Formula; Space group; System; Theory; Result; experiment
eitelite Na2Mg(CO3)2; -; -; r2SCAN0, Reuss's bound, as under hydrostatic pressure; bulk modulus 76 GPa; bulk modulus 71.1 GPa (single crystal, synchrotron single-crystal XRD in a diamond-anvil cell to 13.7 GPa)
CdSiP2 (cadmium silicon diphosphide); I-42d; -; PBE; "longitudinal speed of sound 5.72 km/s; transverse speed of sound 3.18 km/s; Debye temperature 375 K"; Debye temperature 282 K (chalcopyrite)
La2Zr2O7 (lanthanum zirconium oxide); Fd-3m; -; r2SCAN+D3; "elastic constant C33 285 GPa; elastic constant C44 94.8 GPa; elastic constant C66 94.8 GPa"; -
alpha-caesium chloride; -; on the r2SCAN+rVV10 structure; r2SCAN+rVV10 with independent particles and G0W0's gap; electronic permittivity 2.61; electronic permittivity 2.6 (square of refractive index)